First-principles data

With GGA-PBE, we obtain for GeSi4Sn (#44) (remark: doubtful: it includes the strain energy of another functional's geometry) a heat of formation of 0.11 eV per atom.
With GGA-PBE, we obtain for CN5Ta6 (#10) (P = 1.5 GPa) a cell volume per atom of 10.9 Å³ per atom.
With PBE0@PBE, we obtain for a sheet of ordered BiAsSe0.5TeS1.5 a calculated electronic band gap of 1.62 eV.
Calculations on GaIn2Sb3 (#119) with GGA-PBE (remark: without LO-TO splitting) yield a highest optical phonon frequency at Γ of 192 1/cm.
Calculations on Al2GaN3 (#156) (ordered P3m1 structure with 17% unlike-atom pairs) with HSE yield a calculated electronic band gap of 4.46 eV. Experiment gives Al2GaN3 (alloy, P63mc) a band gap of 4.87 eV (film, optical transmittance and reflectance).
With GGA-PBEsol, we obtain for LiInO2 (I41/amd) (remark: without LO-TO splitting) a highest optical phonon frequency at Γ of 540 1/cm.
Calculations on rhombohedral O3V2 (+2.4% uniaxial deformation along [0001], cell otherwise fixed) with GGA-PBEsol yield a largest atomic spin magnetic moment of 0.815 Bohr magnetons, a strain energy Es of 7.176 meV/atom and a uniaxial stress (+ tensile, − compressive) of 10.08 GPa. Measurements on unstrained O3V2 (R-3c) find an ordered moment of 1.2 μB (for V).
With PET-OMAD-S (machine-learned potential), we obtain for TaNbAsP (Pmm2) (-1.6% uniaxial strain along [010]) a strain energy Es of 2.388 meV/atom and a uniaxial stress (+ tensile, − compressive) of -2.888 GPa.
With HSE03, we obtain for 2H delafossite CuInO2 a calculated minimum direct energy gap of 2.152 eV.
Calculations on F3In (#221) ((001) biaxial strain, ε = -2.4%) with HSE06@PBE yield a calculated electronic band gap of 6.22 eV. As measured, unstrained F3In (R-3c) has a band gap of 8.2 eV.
With DFT-LDA, we obtain for CPtSiSn (#160) (P = 8 GPa) a cell volume per atom of 14.1 Å³ per atom.
Calculations on thortveitite-type As2Cd2O7 ((001) biaxial strain, ε = +0.75%) with DFT-LDA yield a calculated minimum direct energy gap of 2.109 eV.
With PET-OMAD-S (machine-learned potential), we obtain for ordered Hg0.75Zn0.25Te (#115) a bulk modulus B0 of 42 GPa.
With DFT-LDA, we obtain for Mo (Fm-3m) a DOS within ~0.2 eV of EF of 1.203 states/eV per atom and a mean Fermi speed of 5.740 10⁵ m/s.
With GW (G₀W₀@LDA), we obtain for PtS4Sn (#156) a calculated minimum direct energy gap of 2.089 eV.
Calculations on O9Pb3Ti2Zr (#99) (+2% [110] uniaxial strain) with GGA-PBE yield a cell volume per atom of 14.2 Å³ per atom.
With GGA-PBEsol, we obtain for 2H-AgGaO2 a crystallographic density Dx of 7.293 g/cm3, a nearest-neighbor distance averaged over all atoms of 2.018 Å, an a-axis length of 2.988 Å, a c lattice constant of 12.34 Å and a min. NN distance for Ag of 2.078 Å.
Calculations on Ge2TaZr (#25) with GGA-PBEsol yield a crystallographic density Dx of 9.809 g/cm3, a nearest-neighbor distance averaged over all atoms of 2.774 Å, an a-axis length of 3.049 Å, a unit-cell parameter b of 4.322 Å, a c lattice constant of 5.364 Å and a mean distance between the zirconium site and the 12 closest atoms of 2.949 Å.
Calculations on anatase O2Ti with rev-vdW-DF2 yield an orientationally averaged effective hole mass (harmonic average) of 1.425 m₀. Experiment gives O2Ti (I41/amd) a hole mass of 0.8 m_e (anatase, 298 K).
With GGA-PBE, we obtain for B2 HfPt (Pm-3m) (remark: doubtful) a mean Fermi speed of 6.324 10⁵ m/s.
Calculations on Ga3O6Sc (#148) (ordered R-3 structure with 29% unlike-atom pairs) with GFN1-xTB (tight binding) yield a cell volume per atom of 10.2 Å³ per atom.
With GGA-PBEsol, we obtain for GeO8Sc4 (#12) a crystallographic density Dx of 4.088 g/cm3, a nearest-neighbor distance averaged over all atoms of 1.969 Å, an a-axis length of 12.16 Å, a unit-cell parameter b of 3.091 Å, a c lattice constant of 9.891 Å and a β (conventional cell) of 123.8 degrees.
Calculations on 2H-AlCuO2 with vdW-DF yield a cell volume per atom of 10.6 Å³ per atom. Experiment gives it a volume of 9.99 Å³/atom (diffraction).
With SevenNet-l3i5 (machine-learned potential), we obtain for ScAlSiO (R-3m) (remark: without LO-TO splitting) a highest optical phonon frequency at Γ of 714 1/cm.
Calculations on β-NaFeO2-type MgN2Si (+3% [100] uniaxial strain) with GGA-PBEsol yield an orientationally averaged effective hole mass (harmonic average) of 1.394 m₀, a strain energy Es of 7.033 meV/atom and a uniaxial stress (+ tensile, − compressive) of 7.255 GPa.
Calculations on ordered CaTi0.5Zr0.5O3 (#123) with GGA-PBEsol yield a heat of formation of -3.17 eV per atom.
Calculations on ordered Hf0.6Zr0.4N (#166) ((0001) biaxial strain, ε = -1.5%) with MACE-MPA-0 (machine-learned potential) yield a strain energy Es of 7.199 meV/atom and an average of the two in-plane principal stresses (tension taken as positive) of -6.578 GPa.
With r²SCAN, we obtain for BaO2TeTi (#107) (remark: doubtful: it includes the strain energy of another functional's geometry) a heat of formation of -2.32 eV per atom.
Calculations on AlS8W4 (#216) with PET-OMat-S (machine-learned potential) yield a G_Hill of 40.73 GPa, a Young's modulus (Voigt–Reuss–Hill average) of 106.4 GPa, a C11 of 138.2 GPa, a C12 of 68.42 GPa, a C44 of 45.16 GPa and a Hill-averaged Poisson ratio of 0.306.
Calculations on MoO9W2 (#65) ((001) biaxial strain, ε = -1%) with PET-OMAD-S (machine-learned potential) yield a strain energy Es of 4.257 meV/atom and an average of the two in-plane principal stresses (tension taken as positive) of -4.612 GPa.
With GGA-PBE, we obtain for TlI (Fm-3m) (remark: doubtful) a longitudinal sound speed in the polycrystalline material of 1.911 km/s, a transverse elastic wave velocity in the polycrystal of 0.995 km/s and a Debye temperature from elastic constants of 93.21 K. As measured, TlI (Cmcm) has a Debye temperature of 103 K (polycrystal, calorimetric, specific heat at 1.7-20 K).
Calculations on Hf2O8TaW (#65) with GGA-PBE (remark: doubtful) yield a DOS within ~0.4 eV of EF of 0.499 states/eV per atom.